Computed values

With DFT (PBEsol), we obtain for Na2InGaSe4 (I-4) (at 1 GPa) (remark: doubtful: it relaxed to a cell whose proportions differ from the given one's by over 8%; without LO-TO splitting) a highest Γ-point phonon frequency of 258 cm⁻¹.
Calculations on W3Ta8Mo (Immm) with r2SCAN meta-GGA yield a mean density of states in a window of roughly ±0.4 eV centred on EF of 0.921 states/eV per atom.
With DD-r2SCANH, we obtain for HfZrN2O (I4mm) (+1.5% uniaxial strain along [110], other dimensions held) a computed energy band gap of 3.3 eV.
As measured, NiSi2 (Fm-3m) has a volume of 13.17 Å³/atom (diffraction). With DFT (PBEsol), we obtain for fluorite-type nickel disilicide an average volume per atom of 13 Å^3/atom.
Calculations on AuSr2Sb (Fm-3m) with PBE0 yield a computed energy band gap of 1.4 eV.
With r2SCAN+rVV10, we obtain for BaPbMo2O6 (Fm-3m) (remark: doubtful: the cell and its end members may not have kept one structure) a formation energy referenced to the Pm-3m phases of BaMoO3 and PbMoO3 of 0.037 meV atom⁻¹.
With r2SCAN meta-GGA, we obtain for Ni2PdCo (R3m) (-1.2% isotropic strain within the (0001) plane) a mean density of states in a window of roughly ±0.2 eV centred on EF of 1.000 states/eV per atom, an avg. Fermi velocity vF of 3.474 10⁵ m/s, a spin polarisation of the electronic states near the Fermi level of -68.69 %, a highest spin magnetic moment among all atomic sites of 2.057 μ_B, a strain energy of 4.560 meV atom⁻¹ and a direction-averaged in-plane stress σip (positive for tension) of -5.430 GPa.
When In2O3 (Ia-3) is measured, the band gap is 2.89 eV. Calculations on bixbyite In2O3 (Ia-3) with DD-RSH-CAM yield a computed energy band gap of 3.7 eV.
With r2SCAN meta-GGA, we obtain for PbSi5C4Ge2 (P3m1) a computed energy band gap of 0.0 eV.
With SOGGA11, we obtain for Sc6In3P2N (C2/m) a mean density of states in a window of roughly ±0.4 eV centred on EF of 0.541 states/eV per atom and a formation energy referenced to the R-3m phases of Sc2InN and Sc2InP of 46.03 meV atom⁻¹.
Calculations on Al2NbTi2 (Amm2) (using the Ti2VAl2 cell parameters) with r2SCAN+rVV10 yield a mean density of states in a window of roughly ±0.2 eV centred on EF of 0.790 states/eV per atom.
Calculations on ZnNaRbS2 (C2/c) (using the CsNaZnS2 cell parameters) with DSH yield a computed energy band gap of 4.3 eV.
With r2SCAN+D3(BJ)+SOC, we obtain for ZnAgLi2Ba (I4mm) an average volume per atom of 24 Å^3/atom.
With r2SCAN meta-GGA, we obtain for PtTa3N (Pmmm) (using the V3PtN cell parameters) a mean density of states in a window of roughly ±0.2 eV centred on EF of 0.562 states/eV per atom.
Calculations on Pt2ZrS2Se4 (Cm) with BEEF-vdW yield an average volume per atom of 24 Å^3/atom.
Calculations on In3Cu3SiSe8 (P-4) with evGW@r2SCAN yield a computed energy band gap of 1.0 eV.
With HSE06 hybrid DFT, we obtain for Hf2S3Se (Pm) (remark: doubtful: it includes the strain energy of another functional's geometry) an E_form of -1.7 eV/atom.
Calculations on NaF3 (R-3m) with HSE06 hybrid DFT yield a mass density of 2.752 g/cm^3, a mean nearest-neighbour distance of 1.845 Å, a lattice parameter along the a axis of 4.561 Å, a c of 8.035 Å and an average distance from the Na site to its 14 nearest neighbors of 2.738 Å.
With vdW-DF2, we obtain for Hf5InPt4 (C2/m) (remark: doubtful: it includes the strain energy of another functional's geometry) an E_form of -0.7 eV/atom.
Calculations on AlCuTa (Imma) with DFT-LDA (remark: doubtful: it includes the strain energy of another functional's geometry) yield an E_form of -0.3 eV/atom.
With r2SCAN meta-GGA, we obtain for ZrNa2K2S3Se (Cm) a computed smallest valence-to-conduction band gap at the same k-point of 3.598 eV.
Calculations on CdK2GeCl6 (R3) with DD-r2SCANH yield a computed smallest valence-to-conduction band gap at the same k-point of 4.948 eV.
Calculations on MoBaAsO6 (P312) with SevenNet-l3i5 (machine-learned potential) (remark: without LO-TO splitting) yield a highest Γ-point phonon frequency of 716 cm⁻¹.
With SevenNet-0 (machine-learned potential), we obtain for InCu4Lu (F-43m) (remark: without LO-TO splitting) a highest Γ-point phonon frequency of 268 cm⁻¹.
Calculations on Li5Pd (P-62m) (on the lattice of Mg5Pd) with DFT (PBEsol) yield a lowest optical-branch frequency at the BZ center (negative for an imaginary mode) of 75.06 cm⁻¹.
When GeO2 (P42/mnm) is measured, the electronic permittivity is 4.1 (in the basal plane) and the refractive index is 2.05 (tetragonal, rutile). When GeO2 (hexagonal, P3121) is measured, the size of the birefringence is 0.04. Calculations on rutile GeO2 (P42/mnm) with AM05 yield a one-third of the trace of the high-frequency dielectric tensor of 4.233, a zero-frequency electronic refractive index (directional average) of 2.057 and a Δn (ne − no) of 0.069.
With r2SCAN meta-GGA, we obtain for Ag2GeS2Se (Cmc21) a conduction-band effective mass of 0.14 m0.
With HSE06 hybrid DFT, we obtain for AlBAsSb (R3m) (at 2 GPa) a computed energy band gap of 0.0 eV.
Calculations on AuTa2 (P4/nmm) with MACE-MPA-0 (machine-learned potential) yield an E_form of -0.1 eV/atom.
With HSEsol, we obtain for AlInPSb (P222_1) a lowest optical-branch frequency at the BZ center (negative for an imaginary mode) of 52.90 cm⁻¹.
With MACE-MPA-0 (machine-learned potential), we obtain for Ti4N2PAs (P-6m2) (remark: without LO-TO splitting) a highest Γ-point phonon frequency of 498 cm⁻¹.
With HSE06+D3(BJ), we obtain for Bi2Sb2S2TeSe3 (Cm) a formation energy referenced to the C2/m phases of BiSbSTe2 and BiSbSSe2 of -8.422 meV atom⁻¹.